According to HISS, Cu2La3Ni7 (100) (C2/m, no. 12) (t_film = 8.2 Å) has a theoretical band gap of 0.00 eV.
At the SevenNet-0 (machine-learned potential) level, AsBiNi4Sb2Zr3 (I222, no. 23) shows a G_VRH of 42.28 GPa, a Young's modulus E in the Hill approximation of 113.2 GPa, an ω_max(Γ) of the simulation cell of 225.0 cm^-1, an alloy formation enthalpy from the I-42m parent compounds Zr3Ni4Bi2Sb2 and Zr3Ni4As2Sb2 of 5.345 meV atom⁻¹, a ν_VRH of 0.338 and a longitudinal acoustic velocity (polycrystalline average) of 4.735 km/s.
According to HSE06, HfTiPd4Al2 (P-6m2) has a theoretical band gap of 0.00 eV.
At the LDA level, PbSSeSn (11-20) (R3m, no. 160) (t_film = 6.3 Å) (remark: doubtful: the cells may differ in a second way, such as a distortion that only some of them made, so their differences needn't come from the stated change) shows an IP of 4.64 eV.
At the PBEsol level, Bi6MoO12 (R-3) shows a C13 of 57.28 GPa, a C33 of 207.3 GPa, a C44 of 29.21 GPa and a ν_VRH of 0.344.
At the r²SCAN level, Heusler MnNi2Sn shows a net magnetization of 1.09 μB/atom. In experiments on it, the saturation moment per atom is 1.02 μB.
According to MS-B86bl, a neutral interstitial Li atom in PtSiTi (Pnma, no. 62) (24-atom supercell, elemental reference states) (remark: doubtful: it includes the strain energy of another functional's geometry) has an E_form of 3.37 eV.
At the r²SCAN level, a sheet of Zr2Se3Te (C2/m) (2 layers) shows a conduction band minimum below the vacuum level of 5.09 eV.
At the WC level, CdPb2SeTe2 (11-20) (P3m1, no. 156) (t_film = 8.7 Å) shows an IP of 4.80 eV.
According to r²SCAN, a neutral interstitial O atom in ordered TaW1.5Mo1.5 (Pmm2, no. 25) (32-atom supercell, elemental reference states) has an E_form of -0.81 eV.
According to HSE06, a neutral Ga antisite on the Cu site in Br4CuGa (I-4, no. 82) (30-atom supercell, elemental reference states) has an E_form of 0.30 eV.
According to HSE06+D3(BJ), Ti-site Sc (next to 3 S and 3 Se) in Pt3S5Se5Ti2 (P1, no. 1) (1 out of 4) (remark: doubtful: it includes the strain energy of another functional's geometry) has a substitution energy of -0.67 eV.
According to HISS, MgPdRhSc (110) (F-43m, no. 216) (t_film = 4.5 Å) has a theoretical band gap of 0.00 eV.
According to PBEsol, a neutral Co vacancy in LaCoAs2 (I4/mmm) (32-atom cell, from the pure elements) (remark: doubtful: it relaxed to a cell whose proportions differ from the given one's by over 8%) has an E_form of 0.70 eV.
At the HSE06 level, In8Se (100) (I4/mmm, no. 139) (t_film = 11.3 Å) shows a work function Φ of 3.97 eV.
According to HSE06, Hf-site vanadium (next to 2 S and 4 Se) in a sheet of ordered Hf0.4Zr0.6S1.4Se0.6 (1 out of 4) has a theoretical largest gap near E_F of 0.983 eV, a theoretical energy gap between occupied and unoccupied states of 0.983 eV, a total magnetization of the cell of 1 μB and a maximum atom-resolved spin moment of 1.158 μB.
According to HSE06, O-site S (site 1 of 4) in Nb2O8TiV (Imm2, no. 44) (1 out of 24) has a density of states N(E) averaged over approximately E_F ± 0.4 eV of 0.089 states/eV per atom, a spin polarization near the Fermi level of 58.39 %, a total magnetization of the cell of 9 μB and a maximum atom-resolved spin moment of 2.084 μB.
According to HISS, BaGaPd2 (P63/mmc, no. 194) has a density of states N(E) averaged over approximately E_F ± 0.2 eV of 0.404 states/eV per atom.
At the LDA level, Ag2O2Pd (110) (C2/m, no. 12) (t_film = 5.6 Å) shows a conduction band minimum below the vacuum level of 5.60 eV.
According to r²SCAN, AgAl2Ni3Rh2 (P-4m2, no. 115) has a density of states N(E) averaged over approximately E_F ± 0.4 eV of 0.714 states/eV per atom, a spin polarization near the Fermi level of -47.57 % and a maximum atom-resolved spin moment of 0.886 μB.
At the PBEsol level, a neutral vacancy on the Ga sublattice in a sheet of GaSe (36-atom supercell) shows a work function Φ of 5.68 eV.
According to r²SCAN, K2O (P-3m1, no. 164) (remark: doubtful: it relaxed to a cell whose proportions differ from the given one's by over 8%) has a volume of 27.2 Å^3/atom. Experimentally, K2O (Fm-3m) has a volume of 22.22 Å³/atom (diffraction).
According to r2SCAN+D3(BJ), a sheet of ordered TiSnS0.5Se3.5 (Cm, no. 8) (thickness of 2 layers) has a theoretical band gap of 0.00 eV.
At the PBEsol level, Al7Co2Fe2 (010) (C2/m, no. 12) (t_film = 3.7 Å) shows a mean nearest-neighbour distance of 2.322 Å, a z_max − z_min of the slab's atomic positions of 2.764 Å and a minimum atomic pair distance r_min of 2.229 Å.